Computed values

| Compound | Space group | Case | Method | Calculated smallest direct gap [eV] | measured |
|---|---|---|---|---|---|
| K2CaC2O6 | R-3m | - | r²SCAN | 5.115 | - |
| RhNaK2F6 | Fm-3m | - | LDA | 1.873 | - |
| Be2C (beryllium carbide) | Fm-3m | - | GW (G0W0@PBE) | 5.304 | - |
| Al2PAs | P-4m2 | +4.5% biaxial strain in the (001) plane, other dimensions held | GW (G0W0@PBEsol) | 1.866 | - |
| B2PSb | P-4m2 | at 4 GPa | GW (G0W0@PBEsol) | 1.149 | - |
| AlB3N4 | P-43m | +3.38% shear strain between [110] and [001] | GW (G0W0@PBE) | 4.920 | - |
| CuAu-type In0.5Ga0.5P | - | - | HSE06@PBE | 1.751 | In0.5Ga0.5P (alloy, F-43m): band gap = 1.85 eV (direct) |
| LiScS2 | R-3m | at 8 GPa | GW (G0W0@PBEsol) | 3.940 | - |
| 4H-zinc sulfide | - | - | HSE06 | 3.508 | band gap = 3.85 eV (4H) |
| zinc-blende AlAs | F-43m | - | HSE06 | 2.873 | smallest direct gap = 2.9 eV (300 K) |
| SrMg2N2 | P-3m1 | - | AM05 | 1.858 | - |
| Ga3AlP4 | P3m1 | - | LDA | 1.421 | - |
| rock-salt calcium selenide | - | -1.2% biaxial strain in the (001) plane | HSE06 | 4.019 | unstrained CaSe (NaCl type, Fm-3m): smallest direct gap = 4.9 eV (single crystal, 2 K, direct gap at X point) |
| ordered Mg0.5Zn0.5Se | P3m1 | -1.5% biaxial strain in the (0001) plane, other dimensions held | PBE | 1.774 | - |
| B3 beryllium selenide | - | +0.75% uniaxial strain along [111] | HSE06@PBE | 5.367 | unstrained BeSe (zincblende, F-43m): smallest direct gap = 5.5 eV (direct gap at zone centre) |
| cubic rubidium selenide | - | - | GW (G0W0@PBE) | 3.608 | - |
| Ca2NCl (calcium nitride chloride) | R-3m | - | vdW-DF2 | 2.514 | - |
| Li2CaGeO4 | I-42m | +3% biaxial strain in the (001) plane | HSEsol | 5.901 | - |
| α-boron | R-3m | at 2.5 GPa | HSE06@PBE | 2.220 | B (amorphous): smallest direct gap = 1.38 eV (film, from spectral dependence of imaginary permittivity, optical constants) |
| Li2O (lithium oxide) | Fm-3m | - | PBE | 5.050 | - |
| fluorite cadmium fluoride | - | +1.6% biaxial strain in the (001) plane | MS2 | 3.726 | unstrained CdF2 (Fm-3m): smallest direct gap = 8.4 eV |
| antifluorite lithium selenide | - | +1% biaxial strain in the (001) plane | HSE06@PBE | 4.316 | - |
| rock-salt barium telluride | Fm-3m | at 3 GPa | GW (G0W0@PBE) | 2.582 | - |
| ordered Mg0.5Cd0.5Se | P3m1 | on the lattice of MgZnSe2 | HSE06 | 2.737 | - |
| 2H-tin disulfide | - | +0.8% biaxial strain in the (0001) plane | HSE06@PBE | 2.343 | unstrained SnS2 (CdI2 type, P-3m1): smallest direct gap = 2.88 eV (single crystal, forbidden direct transitions, optical absorption) |
| zinc-blende ZnTe | - | at 1 GPa | HSE06@PBE | 2.308 | ZnTe (F-43m) at ambient pressure: band gap = 2.26 eV (298 K) |
| cubic diamond (carbon) | - | - | HSE06 | 7.027 | smallest direct gap = 7.4 eV (diamond, single crystal, 300 K, type IIa, optical) |
| NaCl-type calcium sulfide | - | -1% uniaxial strain along [001] | WC | 2.968 | unstrained CaS (Fm-3m): smallest direct gap = 5.3 eV |
| B2AsSb | R3m | - | RPBE | 1.175 | - |
| ZrSiC2 | R3m | - | PBE0@PBE | 2.467 | - |
| Mg2FeH6 (magnesium iron hydride) | Fm-3m | - | PBEsol | 1.810 | - |
| anti-La2O3-type Mg3Sb2 | - | - | PBE+D2 | 1.105 | - |